Calculated properties

With r2SCAN, we obtain for BiCu5Y12 (space group Immm, No. 71) a density of electronic states at εF of 0.79 per eV per atom.
With r2SCAN, we obtain for Sr3PtIn (space group C2/m) an imaginary part of the interband dielectric function at 0.5 eV of 50, an imaginary part of the interband dielectric function at 0.75 eV of 34, an imaginary part of the interband dielectric function at 1 eV of 26, an imaginary part of the interband dielectric function at 1.25 eV of 19, an imaginary part of the interband dielectric function at 1.5 eV of 18 and an imaginary part of the interband dielectric function at 2 eV of 12.
Calculations on AlNaTeS (space group Cc, No. 9) with r2SCAN+rVV10 yield an E_above_hull of 14 meV atom⁻¹, an atomization energy per atom of 3.72 eV/atom, a density ρ of 3.23 g/cm³ and a spin-orbit-corrected formation energy per atom of -1.097 eV/atom.
Calculations on MnAl2Sb2(PO4)6 (space group R-3) with r2SCAN+U yield a mn* parallel to the (001) plane of 1.1 m_e and an electron effective mass along c of 1.1 m_e.
Calculations on SnP7 (space group P2_1/c, No. 14) with HSE06 yield a calculated band gap Eg of 1.02 eV.
Calculations on TiCaCsF6 (space group C2/m, No. 12) with HSE06 yield a calculated band gap Eg of 3.32 eV.
With r2SCAN+U shifted to the HSE06 gap, we obtain for Li4CoGeO6 (space group C2) a refractive index nc at 589 nm of 2.12, a refractive index n at 589 nm for polarisation normal to (100) of 2.31 and a refractive index at 589 nm for light polarized along b of 2.39.
Calculations on GaKCs2As2 (space group Ibam, No. 72) with r2SCAN + SOC yield a spin-splitting energy ΔE (VB) of 0.00 meV, a valence-band spin-splitting strength αv of 0.00 eV Å, a conduction-electron spin splitting of 0.00 meV and a linear spin-splitting coefficient of the conduction band of 0.00 eV Å.
With HSE06, we obtain for SnPbRb2Br6 (space group P2_1/c, No. 14) a calculated band gap Eg of 2.18 eV.
Calculations on AgLaSrTe3 (space group Cmcm, No. 63) with r2SCAN+rVV10 shifted to the HSE06 gap yield a n (E ∥ a, λ = 589 nm) of 3.22, a refractive index at 589 nm for light polarized along b of 3.30 and a refractive index nc at 589 nm of 3.18.
With r2SCAN + SOC, we obtain for Rb4IBr3 (space group I4/mmm) a spin-splitting energy ΔE (VB) of 0.00 meV, a valence-band spin-splitting strength αv of 0.00 eV Å, a conduction-electron spin splitting of 0.00 meV and a linear spin-splitting coefficient of the conduction band of 0.00 eV Å.
With r2SCAN+U, we obtain for K2Na4Co2O5 (space group P42/mnm) a ΔHf of -1.41 eV/atom.
With r2SCAN, we obtain for NiMgCa (space group P-62m, No. 189) a plasma frequency of 3.93 eV, a root-mean-square Fermi velocity of 5.48 ×10⁵ m/s, a resistivity–mean free path product (ρλ) of 18.3 ×10⁻¹⁶ Ω m², a minimum unscreened plasma frequency of 3.71 eV, a maximum plasma frequency of 4.04 eV and a ρλ along the most favorable axis of 17.7 ×10⁻¹⁶ Ω m².
With r2SCAN+rVV10, we obtain for TiCoK2S4 (space group Fddd, No. 70) a shortest Ti–S distance of 2.26 Å, a shortest Co–S distance of 2.27 Å and a shortest K–S distance of 3.39 Å.
Calculations on AuScGe (space group P-6m2, No. 187) with HSE06 yield a calculated band gap Eg of 0.00 eV.
With r2SCAN, we obtain for Ni4NaP3 (space group P4/mmm, No. 123) a free-carrier plasma energy without interband screening of 4.68 eV, a lowest unscreened intraband plasma energy over electric-field directions of 3.39 eV, a first (lowest) plasmon energy of 20.04 eV, a plasmonic FOM (−Re ε/Im ε) at 633 nm of 0.56, a total solar absorptance of an opaque surface of 41 % and a T_vis of a 10 nm film of 47 %.
Calculations on Pd5PaLi2 (space group I4/mmm, No. 139) with r2SCAN yield a real relative permittivity (n² − k²) at 633 nm of 7.5 and an ε″(633 nm) of 21.
With r2SCAN, we obtain for In2AgNa3 (space group Fd-3m, No. 227) an average QTAIM charge of Na of 0.74 e, an average QTAIM charge of Ag of -0.69 e and an average QTAIM charge of In of -0.76 e.
Calculations on InZnLa6 (space group I4/mmm, No. 139) with r2SCAN yield an incompressibility of 34 GPa.
With r2SCAN, we obtain for PdNiSi2 (space group Pmc2_1, No. 26) a V/N of 13.3 Å^3/atom.
With r2SCAN+U, we obtain for Ce2Rb5Cl12 (space group C2/m, No. 12) a calculated band gap Eg of 0.00 eV.
With r2SCAN, we obtain for PtPd3Si2 (space group Pmc2_1, No. 26) an electron occupation of the 4d subshell per palladium atom of 9.3, an occupied Pd 4d band center relative to the Fermi level of -4.09 eV, an electron occupation of the 5d subshell per platinum atom of 9.1, an occupied Pt 5d band center relative to the Fermi level of -3.91 eV, an electron occupation of the 3p subshell per silicon atom of 2.8 and an occupied Si 3p band center relative to the Fermi level of -4.94 eV.
Calculations on Ni2ErGe2 (space group I4/mmm, No. 139) with r2SCAN (remark: metallic, and in good metals electrons carry most of the heat) yield an electronic thermal conductivity from the Wiedemann–Franz law at room temperature of 32 W/(m·K), a ratio of bulk modulus to shear modulus of 2.52, a longitudinal wave velocity of 4.73 km s⁻¹, a transverse elastic wave velocity vt of 2.41 km s⁻¹, a mean sound speed of 2.70 km s⁻¹, a θD of 322 K and a glass limit of κ_lat of 0.85 W/(m·K).
With r2SCAN, we obtain for Ga2RbP5O16 (space group Pc, No. 7) a V/N of 13.5 Å^3/atom. In the lab, it shows a volume of 13.42 Å³/atom (diffraction).